DFT results

crystal & symmetry & system & functional & remark & result & experimental value \\
\hline
ordered MoS$_{0.75}$Te$_{1.25}$ & Cm & -1.5% uniaxial strain along [100] & HSE06@PBE & - & theoretical E$_{gap}$ 0.63 eV & - \\
Ga2AlNAs2 & P3m1 & - & MACE-MPA-0 (machine-learned potential) & - & elastic stiffness c44 33.91 GPa; Voigt-Reuss-Hill Poisson ratio ν$_{VRH}$ 0.323; Vickers hardness predicted by an empirical model 5.007 GPa; v$_{L}$ (polycrystal) 5.107 km s⁻¹; polycrystalline shear wave velocity 2.610 km s⁻¹; θ$_{D}$^el 327.5 K & - \\
Fe$_{3}$RhCo$_{2}$ & Pmma & +1.6% uniaxial strain along [001] & LDA & - & DOS within ~0.4 eV of E$_{F}$ 0.909 states/eV per atom; spin polarisation in the vicinity of the Fermi level -56.09 %; maximum site-projected spin moment 2.931 μB & - \\
SrZrO$_{2}$S & P4/mmm & - & GGA-PBEsol & - & softest optical mode frequency at q = 0 (negative if unstable) -170.0 cm⁻¹; average high-frequency dielectric constant 5.785; isotropically averaged refractive index n(λ → ∞) 2.405; optical anisotropy Δn (n$_{e}$ − n$_{o}$) 0.042 & - \\
FePt$_{2}$Ni & P4/mmm & - & WC & - & DOS within ~0.2 eV of E$_{F}$ 0.853 states/eV per atom; average band velocity magnitude at E$_{F}$ 3.538 10⁵ m/s; spin polarisation in the vicinity of the Fermi level -52.68 %; maximum site-projected spin moment 3.123 μB & - \\
ordered Zr$_{0.75}$Hf$_{0.25}$O$_{2}$ & Amm2 & - & GGA-PBEsol & doubtful & m$_{h}$* (harmonic average over directions) 1.701 m_e & - \\
ordered Hf$_{0.5}$Ti$_{0.5}$NbSi$_{4}$ & Imm2 & - & GGA-PBEsol & - & E$_{f}$ -0.56 eV/atom & - \\
Sr$_{2}$FeBiO$_{6}$ & Fm$\bar{3}$m & - & AM05 & not the ground state; doubtful & DOS within ~0.2 eV of E$_{F}$ 0.195 states/eV per atom; spin polarisation in the vicinity of the Fermi level -83.85 % & - \\
Ba$_{2}$ZrSnO$_{6}$ & P4/mmm & -2.4% biaxial strain in the (001) plane & LDA & - & E$_{strain}$ 20.39 meV per atom; avg. in-plane stress (+ = tension) -10.16 GPa & - \\
PbFe2ZrO6 & R3 & - & HSEsol & - & theoretical E$_{g}$ (direct) 2.788 eV; maximum site-projected spin moment 4.136 μB & - \\
Cs2Ge2Br3I3 & Pmmm & - & GGA-PBE & - & lattice parameter along the a axis 5.613 Å; lattice parameter b 5.869 Å; c-axis length 12.03 Å; ρ$_{calc}$ 4.322 g/cc; ⟨d$_{NN}$⟩ 3.110 Å; shortest center-to-vertex distance in the Br coordination polyhedron 2.807 Å & - \\
fluorite PrO2 & Fm-3m & - & GGA-PBEsol & - & mean atomic volume 12.8 Å^3/atom & volume 13.08 Å³/atom (diffraction) \\